Within MACE-MPA-0 (machine-learned potential), CuPdRuNb (Pmmm) is found to have an enthalpy of formation of -0.18 eV per atom.

Pt5Pd (P4/mmm) was studied in PBEsol+DMFT, where its maximum long-time d-shell magnetic moment in the paramagnetic phase equals 0.078 μ_B, its highest instantaneous on-site magnetic moment of the d electrons equals 0.751 μ_B and its mass enhancement m*/m equals 1.016.

Within r²SCAN+D3(BJ), iodine monobromide (P21/c) (at 1 GPa) (remark: doubtful: it relaxed to a cell whose proportions differ from the given one's by over 8%) is found to have a lowest optical phonon frequency at Γ (imaginary shown as negative) of 19.99 cm⁻¹.

Within PBEsol+D3, La2AuSi (Pmmm) is found to have a V/N of 24.3 Å^3/atom.

Within BLYP, PdIrBaO6 (P312) (-0.8% biaxial strain in the (0001) plane) is found to have a density of states within about 0.2 eV of the Fermi energy of 0.340 states/eV per atom, a spin polarization around the Fermi energy of 10.55 % and a highest spin moment of any atom of 1.315 μ_B.

Within r2SCAN, ordered Mg0.4Zn0.6S0.4Te0.6 (R3m) is found to have a harmonic average of the effective mass of holes over crystal directions of 0.329 mₑ.

ZnCd2Se2Te (I-4m2) was studied in HSE06, where its calculated energy gap equals 1.41 eV.

Within r2SCAN, IGZO (R3m) (-4.5% uniaxial strain along [11-20], other dimensions held) is found to have a calculated energy gap of 1.83 eV. As measured, unstrained InGaZnO4 (R-3m) has a band gap of 3.27 eV (powder, optical gap).

Within PBEsol, ordered LiMg0.5Cd0.5N (R3m) (on the lattice of Li2MgZnN2) (remark: without LO-TO splitting) is found to have a highest phonon wavenumber at q = 0 (without LO–TO splitting) of 626 cm⁻¹.

Ta2WN3 (P-62c) was studied in HSE06, where its enthalpy of formation equals -0.81 eV per atom.

Within r2SCAN, yttrium disilicide (P6/mmm) is found to have a V/N of 19.1 Å^3/atom. When YSi2 (P6/mmm) is measured, the volume is 17.71 Å³/atom (diffraction).

ordered MnAs3.5P0.5 (P1) was studied in r2SCAN, where its density ρ equals 6.285 g cm⁻³, its nearest-neighbor distance averaged over all atoms equals 2.347 Å, its a equals 5.469 Å, its lattice constant b equals 6.200 Å, its lattice constant c equals 6.207 Å and its average distance from P to its 4 nearest neighbors equals 2.349 Å.

Within PET-MAD-S 1.6 (machine-learned potential), vanadium aluminum carbide MAX phase (+1.5% uniaxial strain along [1-100]) is found to have a strain-induced change in total energy of 2.278 meV atom⁻¹ and a uniaxial stress (+ tensile, − compressive) of 4.105 GPa.

Within r2SCAN, CoMoZrHf (P4mm) is found to have a lowest optical phonon frequency at Γ (imaginary shown as negative) of 94.44 cm⁻¹.

Nb2Mg3O8 (C2/m) was studied in HSE06, where its calculated energy gap equals 5.95 eV.

Cu5S2SeTe2 (R3m) was studied in PET-OMat-S (machine-learned potential), where its V/N equals 20.9 Å^3/atom.

Within r2SCAN, Cu3Pt (Cmmm) is found to have a density ρ of 12.66 g cm⁻³, a nearest-neighbor distance averaged over all atoms of 2.587 Å, an a of 5.249 Å, a lattice constant b of 7.036 Å, a lattice constant c of 2.738 Å and a Cu-site bond length averaged over the 12 nearest neighbours of 2.618 Å.

D019 WCo3 (P63/mmc) (+1.5% biaxial strain in the (10-10) plane) was studied in HSE06, where its calculated energy gap equals 0.00 eV.

Within PBEsol+DMFT, RuCaO4F (C2/m) is found to have a maximum long-time d-shell magnetic moment in the paramagnetic phase of 0.485 μ_B, a highest instantaneous on-site magnetic moment of the d electrons of 1.711 μ_B and a mass enhancement m*/m of 1.333.

Within PBEsol, Hg3ZnS4 (R3m) is found to have an incompressibility of 63 GPa.

Within PET-OMAD-S (machine-learned potential), NbTiC (R3m) is found to have a Hill shear modulus of 51.75 GPa, an E_Hill of 140.6 GPa, an elastic stiffness coefficient c11 of 310.0 GPa, an elastic stiffness coefficient c12 of 102.9 GPa, an elastic stiffness coefficient c13 of 112.9 GPa and an elastic stiffness coefficient c33 of 222.9 GPa.

Within HSE06, RuTi2Si2 (Immm) is found to have a lowest optical phonon frequency at Γ (imaginary shown as negative) of 150.1 cm⁻¹.

Within PET-OMAD-S (machine-learned potential), hcp silver is found to have a V/N of 16.6 Å^3/atom. As measured, it has a volume of 17.81 Å³/atom (diffraction).

SnAuAs (P3m1) was studied in LDA, where its enthalpy of formation equals -0.08 eV per atom.